Simulation summary

When orthorhombic SrHfO3 in Cmcm, No. 63 (ε_biax = -2% in the (001) plane) is calculated with DFT-HSE06, the calculated smallest direct gap is 5.473 eV. Experimentally, SrHfO3 (Pnma) has a band gap of 6.1 eV (film, spectroscopic ellipsometry).

When triclinic ScTeSe in P1, No. 1 is calculated with BEEF-vdW, the electronic density of states near the Fermi level (within about 0.4 eV) is 0.394 states/eV per atom and the excess enthalpy over a mechanical mixture of Immm ScTe2 and Immm ScSe2 is 22.02 meV atom⁻¹.

We ran DFT-r2SCAN on cubic TaOs3 in Pm-3m, No. 221 and found that its dimensionless electron–phonon coupling λ_el-ph is 0.886 and its electronic MFP λ_e (T = 300 K) is 3.784 nm.

We ran DFT-HSE06 on tetragonal Sr2Mn2OTe2F2 in I4/mmm, No. 139 (lattice fixed to that of Sr2Mn2OSe2F2) and found that its mean nearest-neighbour (NN) spacing is 2.420 Å and its average distance from the Te site to its 4 nearest neighbors is 2.886 Å.

When trigonal PbRuTeO6 in P312, No. 149 (ε_biax = +2% in the (0001) plane) is calculated with DFT (LDA), the net spin moment is 0.22 μB/atom.

We ran Stillinger-Weber (force field) on rhombohedral ordered HgS0.6Se0.4 in R3m, No. 160 and found that its bulk modulus K is 61 GPa.

We ran PET-OMat-S (machine-learned potential) on hexagonal ZrAuIn in P6_3mc, No. 186 and found that its formation energy per atom is -0.45 eV per atom.

When tetragonal HfTiMoCo in P4mm, No. 99 (lattice fixed to that of HfTiMoPt) is calculated with optB88-vdW, the net spin moment is 0.08 μB/atom.

We ran OFR2 on tetragonal Nb3Au2 in I4/mmm, No. 139 and found that its electronic density of states near the Fermi level (within about 0.2 eV) is 0.679 states/eV per atom.

When monoclinic Cd3Sc3As3SeS2 in Cm, No. 8 is calculated with DFT-PBEsol (remark: doubtful: it relaxed to a cell whose proportions differ from the given one's by over 8%), the orientationally averaged effective hole mass (harmonic average) is 1.580 m_0, the polycrystalline shear modulus in the Voigt-Reuss-Hill approximation is 10.48 GPa, the Young's modulus (Voigt–Reuss–Hill average) is 29.62 GPa, the maximum zone-centre vibrational frequency of the computational cell is 330.9 cm-1, the excess enthalpy over a mechanical mixture of R3m CdScAsS and R3m CdScAsSe is -0.090 meV atom⁻¹ and the ν_VRH is 0.412.

When rhombohedral LiN3 in R-3m, No. 166 is calculated with RPA@r2SCAN, the formation energy per atom is 0.01 eV per atom. When LiN3 (C2/m) is measured, the formation enthalpy is 10.8 kJ/mol (298 K).

We ran DFT-HSE06 on monoclinic ordered Cs0.25Na0.25K0.5I in P2/m, No. 10 and found that its crystallographic density D_x is 3.301 g/cc, its mean nearest-neighbour (NN) spacing is 3.515 Å, its unit-cell parameter a is 8.767 Å, its unit-cell parameter b is 5.082 Å, its c-axis length is 8.872 Å and its conventional unit-cell parameter β is 109.3 degrees.

We ran DFT-PBEsol on trigonal ordered Mg0.5Cd0.25Hg0.25Te in P3m1, No. 156 and found that its electron band mass is 0.07 m_0.

When Sc2RuPd in P4/mmm is calculated with MACE-MPA-0 (machine-learned potential), the bulk modulus K is 128 GPa.

We ran DFT-HSE06 on tetragonal CaCdSi in P4/nmm, No. 129 and found that its electronic density of states near the Fermi level (within about 0.4 eV) is 0.144 states/eV per atom.

When tetragonal NbRuPt2 in P4/mmm, No. 123 is calculated with DFT-PBEsol, the wavenumber of the lowest-lying optical phonon at the Brillouin zone centre (negative if imaginary) is 112.0 cm-1, the phonon-limited basal-plane resistivity at 300 K is 20.36 μΩ cm, the c-axis resistivity due to electron-phonon scattering at 300 K is 11.71 μΩ cm, the dimensionless electron–phonon coupling λ_el-ph is 0.321 and the electronic MFP λ_e (T = 300 K) is 8.016 nm.

When YAuZnIn in F-43m is calculated with DFT-HSE06 (remark: doubtful: it includes the strain energy of another functional's geometry), the formation energy per atom is -0.59 eV per atom.

When rhombohedral TiV3O6 in R3, No. 146 is calculated with DFT-PBEsol (remark: doubtful), the elastic tensor component C44 is 123.5 GPa, the ν_VRH is 0.333, the speed of sound (longitudinal, polycrystalline) is 8.437 km s⁻¹, the polycrystalline shear wave velocity is 4.220 km s⁻¹ and the Debye temperature from elastic wave velocities is 663.2 K.

We ran SCAN+rVV10 on LaZn3Ga in I4mm and found that its electronic density of states near the Fermi level (within about 0.2 eV) is 0.372 states/eV per atom.

When hexagonal MoTaSe4 in P-6m2, No. 187 (lattice fixed to that of MoVSe4) is calculated with vdW-DF-C09, the electronic density of states near the Fermi level (within about 0.2 eV) is 0.451 states/eV per atom.

We ran r2SCAN+D3(BJ) on trigonal ZnGa2SiO6 in P-3m1, No. 164 (remark: doubtful: two programs disagree under rVV10) and found that its calculated bandgap is 1.34 eV.

We ran DFT-r2SCAN on tetragonal Al3AsSb2 in I-4m2, No. 119 (under uniaxial strain of -1.5% in the [001] direction) and found that its E_strained − E_unstrained is 1.223 meV atom⁻¹ and its uniaxial stress (tension positive) is -0.943 GPa.

We ran DFT-r2SCAN on rhombohedral ordered Mg0.2Zn0.8S0.8Se0.2 in R3m, No. 160 (+3% biaxial strain in (0001), no Poisson relaxation) and found that its calculated bandgap is 2.05 eV.

When monoclinic Sr2CaPbTe4 in P2/m, No. 10 (under uniaxial strain of +1% in the [001] direction) is calculated with DFT-r2SCAN, the V/N is 36.0 A^3/atom.

When tetragonal NiRhCo8 in P4/m, No. 83 is calculated with HSE03, the V/N is 11.8 A^3/atom.

When CuZnAs in P63mc (+2.4% biaxial strain in the (11-20) plane) is calculated with DFT-PBEsol, the calculated bandgap is 0.00 eV.

When tetragonal ordered MnIn0.5Ga0.5 in P4/mmm, No. 123 (lattice fixed to that of Ti2InGa) is calculated with DFT-HSE06, the electronic density of states near the Fermi level (within about 0.2 eV) is 0.339 states/eV per atom, the spin polarization near E_F is -17.87 % and the maximum local spin moment is 4.290 Bohr magnetons.

We ran DFT (LDA) on cubic RuCuGa2 in Fm-3m, No. 225 and found that its wavenumber of the lowest-lying optical phonon at the Brillouin zone centre (negative if imaginary) is 131.9 cm-1.

We ran DFT-HSE06 on tetragonal Y3ZrSn2 in P-4m2, No. 115 (lattice fixed to that of Sc3ZrSn2) and found that its calculated bandgap is 0.00 eV.

We ran PBEsol+D3(BJ) on monoclinic CsKAuP in P2_1/m, No. 11 (remark: doubtful) and found that its electron band mass is 0.24 m_0.

We ran DFT-PBEsol on orthorhombic NiSc in Cmcm, No. 63 and found that its electronic density of states near the Fermi level (within about 0.2 eV) is 0.752 states/eV per atom, its mean Fermi speed is 3.314 10⁵ m/s, its polycrystalline shear modulus in the Voigt-Reuss-Hill approximation is 33.36 GPa, its Young's modulus (Voigt–Reuss–Hill average) is 90.45 GPa, its ν_VRH is 0.356 and its speed of sound (longitudinal, polycrystalline) is 5.249 km s⁻¹.

When tetragonal Zr8AgAuGa2 in P422, No. 89 is calculated with MACE-MPA-0 (machine-learned potential), the polycrystalline shear modulus in the Voigt-Reuss-Hill approximation is 27.31 GPa, the Young's modulus (Voigt–Reuss–Hill average) is 74.63 GPa, the maximum zone-centre vibrational frequency of the computational cell is 156.6 cm-1, the excess enthalpy over a mechanical mixture of I422 Zr4AgGa and I422 Zr4AuGa is 0.225 meV atom⁻¹, the ν_VRH is 0.366 and the speed of sound (longitudinal, polycrystalline) is 4.099 km s⁻¹.